Computed values

r2SCAN+SOC run on NbWSi2C4 [P3m1], neutral vacancy on the silicon sublattice (V(Si)) (site 1 of 2), 32-atom cell, from the pure elements finished: formation enthalpy = 6.0 eV
MACE-MPA-0 (machine-learned potential) run on Ni4SnSiO8 [F-43m] finished: V/N = 11 Å3/atom
N12 run on Ca2Ru2O7 [Imma] finished: mean density of states in a window of roughly ±0.4 eV centred on EF = 0.614 states/eV per atom, spin polarization around the Fermi energy = 3.77 %, largest atomic spin magnetic moment = 1.251 Bohr magnetons
r2SCAN run on Ti3Ge [Cmcm] finished: V/N = 16 Å3/atom
r2SCAN+SOC run on filled beta-Mn-type Mo3Pd2N, (001) surface plane, 5.1 Å film (remark: doubtful: it includes the strain energy of another functional's geometry) finished: surface energy = 2.8 J m⁻²
PBEsol run on In2Ga2S3Se, substitutional germanium on the gallium site (Ge(Ga)) (next to 1 In and 3 S) in a sheet, 12.5% Ge (remark: doubtful) finished: workfunction = 4.7 eV
r2SCAN run on Rh2O3(II)-type iron sesquioxide, substitutional cobalt on the iron site (Co(Fe)), 1 in 16 finished: cell length a = 7.437 Å, b = 5.080 Å, unit-cell parameter c = 5.233 Å, mean dopant–neighbour distance over the 6 closest atoms = 1.942 Å, per-atom volume change ΔV/V0 = -1.375 %
SOGGA run on MgZrGa2 [P4/mmm], substitutional silicon on the gallium site (Si(Ga)), 1 in 16 finished: mean density of states in a window of roughly ±0.4 eV centred on EF = 0.352 states/eV per atom
r2SCAN run on SrAgVTe3 [P21/m], neutral antisite vanadium on the silver sublattice, 24-atom cell finished: mean radial shift ⟨Δr⟩ of the defect's first neighbours (negative if inward) = -0.064 Å, maximum host-atom displacement = 0.331 Å
PET-OMat-S (machine-learned potential) run on TaNbWCo9 [C2], Ti substituting for Nb, 1 in 4 finished: energy of substitution = -0.5 eV
r2SCAN run on CoNiCu6 [P3m1], (11-20) surface, 5.0 Å film finished: magnetic moment = 0.3 μB/atom
r2SCAN run on Mg5SSe4 [I-4] finished: V/N = 26 Å3/atom
LDA run on Hg2Zn2SeTe3 [Pm], substitutional iodine on the selenium site (I(Se)) (site 1 of 2), 1 in 4 (remark: doubtful: it includes the strain energy of another functional's geometry) finished: energy of substitution = 0.4 eV
HSEsol run on ceria (cerium(IV) oxide), (111) surface plane, 9.3 Å film finished: calculated Eg^dir = 3.658 eV [experimental value: bulk CeO2 (cubic fluorite, Fm-3m): smallest direct gap = 3.27 eV (powder, UV-vis absorption)]
PBEsol run on Pd2Ni2Zn3 [R-3m], (10-11) surface plane, 10.5 Å film finished: calculated electronic band gap = 0.0 eV
vdW-DF2 run on FrCuF3 [I4/mcm] (remark: without LO-TO splitting) finished: highest Γ-point phonon frequency = 502 cm^-1
rev-vdW-DF2 run on MgNi2Cu3 [C2/m], substitutional platinum on the copper site (Pt(Cu)), 1 in 18 (remark: doubtful: it includes the strain energy of another functional's geometry) finished: energy of substitution = -0.8 eV
SOGGA run on CuIn2Bi2 [C2/c], Ag substituting for In, 1 in 12 finished: mean density of states in a window of roughly ±0.4 eV centred on EF = 0.406 states/eV per atom
LDA run on Np2Pd2In [P4/mbm], (100) surface plane, 7.5 Å film (remark: not the ground state) finished: spin polarization around the Fermi energy = 81.44 %, largest atomic spin magnetic moment = 3.675 Bohr magnetons
PBEsol run on Y3CuAg2Al3 [P-62m] finished: ΔEf = -0.5 eV/atom
PBEsol run on BaCaCdPAs [Cmc21], (100) surface plane, 6.5 Å film finished: electron affinity (EA) = 3.2 eV
LDA run on Ti2MnFe [Fm-3m], (110) surface plane, 8.3 Å film finished: mean density of states in a window of roughly ±0.2 eV centred on EF = 1.152 states/eV per atom, spin polarization around the Fermi energy = -34.24 %, largest atomic spin magnetic moment = 1.996 Bohr magnetons
r2SCAN run on chalcopyrite AgInSe2 [I-42d], Sc substituting for Ag, 1 in 10 finished: energy of substitution = -1.2 eV
PBEsol run on GdCuO2 [P63/mmc] finished: cell length a = 3.590 Å, unit-cell parameter c = 11.25 Å
HSE06 run on InGaAs2 [Pmc21], (010) surface, 7.2 Å film finished: electron affinity (EA) = 3.6 eV
r2SCAN+rVV10 run on ZrCoZnIn [F-43m], neutral vacancy on the indium sublattice (V(In)), 32-atom cell finished: mean density of states in a window of roughly ±0.4 eV centred on EF = 0.760 states/eV per atom
HSE06 run on orthorhombic LaScO3 [Pnma], P substituting for O (5-fold site), 4.17% P finished: calculated maximum bandgap in the neighbourhood of the Fermi energy = 2.533 eV, calculated electronic gap between occupied and empty levels = 1.555 eV, net μ_spin per cell = 1 Bohr magnetons, largest atomic spin magnetic moment = 0.458 Bohr magnetons [experimental value: undoped LaScO3 (Pnma): band gap = 6.0 eV (onset of optical conductivity)]
PBEsol run on SrBi2Al2O7 [R32], neutral vacancy on the oxygen sublattice (V(O)) (2-fold site), 48-atom cell, from the pure elements finished: formation enthalpy = 5.6 eV
MS2 run on Ba2AlNbO6 [P4/mmm], neutral Nb vacancy, 40-atom cell finished: net μ_spin per cell = 5 Bohr magnetons, largest atomic spin magnetic moment = 0.544 Bohr magnetons
HSE06 run on KO2Cl [Cmcm], substitutional bromine on the chlorine site (Br(Cl)), 1 in 8 finished: energy of substitution = 0.2 eV
r2SCAN run on Pd4Te [P-421c], (001) surface plane, 8.6 Å film finished: average distance from each atom to its closest neighbor = 2.621 Å, slab thickness between the outermost nuclei = 6.876 Å, shortest interatomic contact = 2.595 Å
r2SCAN+rVV10 run on InCrFBr2 [P4/mmm] finished: mean density of states in a window of roughly ±0.4 eV centred on EF = 0.142 states/eV per atom, spin polarization around the Fermi energy = 98.44 %, largest atomic spin magnetic moment = 3.268 Bohr magnetons